Calculated properties

1. LiBaBS₃ (212̄) surface (P2₁/c, #14): DFT-r2SCAN γ_surf 0.35 J/m2
2. K₂MnSe₂ (Ibam, #72): DFT-r2SCAN modulus of rigidity (G) 11 GPa, modulus of elasticity 28 GPa
3. SrCd₃O₄ (Cmmm, #65): HSE06 with spin-orbit coupling where it matters, at 300 K density of states effective mass for electrons m_de with the HSE06 hybrid functional 0.20 m_e
4. Cr₃AlC₂ (P6₃/mmc, #194): DFT-r2SCAN mass density 5.26 g/cm^3, E_hull (compound itself excluded from the hull) 36 meV atom⁻¹, crystal binding energy relative to isolated atoms 4.94 eV/atom, N(E_F) 0.59 per eV per atom
5. Rh₂Si (Pnma, #62): DFT-r2SCAN volume 13.2 Å³ per atom
6. Er2InTe (R-3m), (10-17) surface: DFT-r2SCAN γ_surf 0.87 J/m2
7. Ba₂V₂O₇ (P1̄, #2): DFT-r2SCAN formation enthalpy -3.05 eV/atom
8. GaAlSb₂ (R3m, #160): HSE06+D3 calculated band gap 1.21 eV
9. AlGeTe₃ (P3̄1m, #162): HSE06 with spin-orbit coupling where it matters, at 300 K hole density-of-states effective mass (HSE06) 0.74 m_e
10. LiAgTiF₆ (P3̄1c, #163): r2SCAN+rVV10 bulk elastic modulus 46 GPa
11. MgB7 (Imma): DFT-HSE06 calculated band gap 2.15 eV [observed: band gap = 1.9 eV (single crystal, UV-vis spectroscopy)]
12. CsC₄O₃N₂H₄Br (P2₁/c, #14): DFT-r2SCAN bulk elastic modulus 12 GPa